DFT results

1. ordered Si<sub>0.5</sub>Ge<sub>0.5</sub> (space group Iba2): DFT-r2SCAN average volume per atom 20 Å³ per atom
2. MgHfN2 (space group I41/amd): DFT-PBEsol average volume per atom 11 Å³ per atom
3. LaAgGa2Al (space group I-4m2): DFT (LDA) average volume per atom 19 Å³ per atom
4. SrNbNO<sub>2</sub> (space group I4cm): SevenNet-l3i5+D3(BJ) (machine-learned potential) average volume per atom 13 Å³ per atom
5. Au<sub>4</sub>AgIn (space group C2/m), uniaxial strain ε = -1.6% along [001]: DFT (LDA) average volume per atom 17 Å³ per atom
6. Ca<sub>3</sub>GeO (space group Imma): DFT-r2SCAN average volume per atom 21 Å³ per atom [measured: Ca3GeO (Pm-3m): volume 21.14 Å³/atom (diffraction)]
7. ordered Cs<sub>0.25</sub>Rb<sub>0.75</sub>HPo (space group Imm2): DFT (LDA) average volume per atom 32 Å³ per atom
8. ordered Cd<sub>0.25</sub>Mg<sub>0.75</sub>O (space group P-4m2): DFT-PBEsol average volume per atom 13 Å³ per atom
9. LiTi<sub>2</sub>As<sub>3</sub> (space group P-4m2): DFT-r2SCAN average volume per atom 16 Å³ per atom
10. ordered Be<sub>2</sub>Zr<sub>0.5</sub>Ti<sub>0.5</sub> (space group Immm), ε<sub>biax</sub> = -0.5% in the (001) plane: HISS average volume per atom 12 Å³ per atom
11. ThCr2Si2-type ScCo<sub>2</sub>Si<sub>2</sub>: DFT-PBEsol average volume per atom 13 Å³ per atom
12. Ag<sub>2</sub>HgSiSeTe<sub>3</sub> (space group Cm): MACE-MPA-0 (machine-learned potential) average volume per atom 31 Å³ per atom
13. β-cristobalite silicon(IV) oxide (space group I-42d): MS-B86bl average volume per atom 16 Å³ per atom [measured: SiO2 (P3121): volume 12.58 Å³/atom (diffraction)]
14. Na3InI2Cl4 (space group P-1), +1% biaxial strain in the (001) plane: DFT-PBEsol average volume per atom 29 Å³ per atom
15. ordered In<sub>1.5</sub>Al<sub>1.5</sub>NAs<sub>2</sub> (space group P3m1): DFT-HSE06 average volume per atom 21 Å³ per atom
16. NaLiAgBi (space group F-43m): DFT (LDA) average volume per atom 20 Å³ per atom
17. Cu2Zn4GeSi (space group P-6m2): SOGGA average volume per atom 14 Å³ per atom
18. MgNiCuZn (space group F-43m), pressure: 2.5 GPa: DFT-HSE06 average volume per atom 13 Å³ per atom
19. Si<sub>2</sub>GeC (space group Cm): DFT-r2SCAN average volume per atom 14 Å³ per atom
20. ordered Cd<sub>0.5</sub>Mg<sub>0.5</sub>O (space group P6<sub>3</sub>/mmc): SCAN+rVV10 average volume per atom 16 Å³ per atom
21. KYSe<sub>2</sub> (space group R-3m): PET-OMat-S (machine-learned potential) average volume per atom 30 Å³ per atom
22. LaAuGa<sub>2</sub> (space group R-3m), ε<sub>biax</sub> = -1.5% in the (0001) plane: AM05 average volume per atom 21 Å³ per atom
23. α-Sn (space group Fd-3m), -0.5% biaxial strain in the (110) plane: LAK average volume per atom 38 Å³ per atom [measured: unstrained Sn (Fd-3m): volume 34.19 Å³/atom (diffraction)]
24. Pd<sub>3</sub>ZnO<sub>6</sub> (space group Cmmm): r2SCAN+rVV10 average volume per atom 11 Å³ per atom
25. 3R-WS2 (space group R3m), +1.2% biaxial strain in the (0001) plane: PET-MAD-S 1.6+D3(BJ) (machine-learned potential) average volume per atom 18 Å³ per atom [measured: unstrained WS2 (R3m): volume 17.74 Å³/atom (diffraction)]
26. MgScNO (space group Pmma): DFT-PBEsol average volume per atom 12 Å³ per atom
27. YTi2Ga4 (space group I4/mmm): vdW-DF3-opt2 average volume per atom 17 Å³ per atom [measured: volume 17.65 Å³/atom (diffraction)]
28. B2PAs (space group P-4m2), at 16 GPa: DFT (LDA) average volume per atom 11 Å³ per atom
29. Lu<sub>2</sub>TaBiO<sub>8</sub> (space group C2): DFT-PBEsol average volume per atom 12 Å³ per atom
30. V<sub>4</sub>CuGa (space group Cmmm): DFT-PBEsol average volume per atom 13 Å³ per atom
31. LaSc<sub>3</sub>GaN<sub>5</sub> (space group R3m): DFT-PBEsol average volume per atom 12 Å³ per atom
32. LiZnSn (space group F-43m): TPSS average volume per atom 19 Å³ per atom